Computed values

Q: What does HSE06 give for Be$_5$Se$_4$S [I$\bar{4}$m2]?
A: The theoretical minimum vertical gap between the valence and conduction bands is 3.64 eV.

Q: What does r2SCAN+rVV10 give for the (100) surface of Cs2TlSb3As4 [P212121]?
A: The surface energy per unit area is 0.21 J/m^2.

Q: What does r2SCAN give for SnTiF$_6$ [P1]?
A: The atomic volume is 14.4 Å³/atom.

Task: estimate the phonons at Γ and the response to a field (r2SCAN) result for In$_3$S$_2$ [C2/m] (temperature: 900, bands: hse06, carriers: holes, doping: 19).
Answer: static relative permittivity supplied to AMSET 21.5 and effective polar optical phonon energy ħω_po 18 meV

Q: What does SCAN give for NbON [I4$_1$md]?
A: The atomic volume is 13.1 Å³/atom.
Measurements on NbON (P21/c) find a volume of 10.65 Å³/atom (diffraction).

Task: estimate the HSEsol result for Mg$_3$Te$_2$Se [Cc].
Answer: static dielectric constant κ 7.2

Q: What does r2SCAN give for Ir$_2$B [P6$_3$/mmc]?
A: The density ρ is 18.48 g/cm^3, the ΔE vs. competing phases is 47 meV per atom, the cohesive energy per atom is 6.97 eV atom⁻¹ and the D(E$_F$) is 0.60 per eV per atom.

Q: What does r2SCAN give for PdNi$_5$Co$_2$ [P4/mmm]?
A: The density ρ is 9.55 g/cm^3, the ΔE vs. competing phases is 52 meV per atom, the cohesive energy per atom is 4.54 eV atom⁻¹ and the D(E$_F$) is 0.85 per eV per atom.